trigonal NbMoN2 in P-3m1, at a pressure of 5 GPa by LDA -> cell volume per atom 10 Å3/atom
AuCu3-type ScIn3 in Pm-3m, -0.5% biaxial strain in the (111) plane by GGA-PBEsol -> cell volume per atom 22 Å3/atom; vs experiment: unstrained ScIn3 (Pm-3m): volume = 22.18 Å³/atom (diffraction)
CaSrGe2O6 in P4/mmm by rigid-ion Morse (force field) -> cell volume per atom 11 Å3/atom
trigonal Ga5InN6 in P3m1, +1% isotropic strain within the (0001) plane by GGA-PBE -> cell volume per atom 13 Å3/atom
tetragonal In4NSb3 in P-4m2 by LDA -> cell volume per atom 28 Å3/atom
tetragonal Sc2RuAlO6 in I4/m by MACE-MPA-0 (machine-learned potential) -> cell volume per atom 10 Å3/atom
monoclinic Ga5P2As3 in Cm by GGA-PBEsol -> cell volume per atom 22 Å3/atom
trigonal CdZnO2 in P3m1 by PET-MAD-S 1.6 (machine-learned potential) -> cell volume per atom 14 Å3/atom
cubic Ag2NiSn in Fm-3m by LDA -> cell volume per atom 16 Å3/atom
cubic TiS2 in Fd-3m, -0.75% biaxial strain in the (001) plane by GFN1-xTB (tight binding) -> cell volume per atom 19 Å3/atom; vs experiment: unstrained TiS2 (C2/m): volume = 39.12 Å³/atom (diffraction)
orthorhombic LaMn5As3 in Cmcm by GGA-PBE -> cell volume per atom 16 Å3/atom
VW2N3 in R32, -2.4% biaxial strain in the (0001) plane by LDA -> cell volume per atom 9 Å3/atom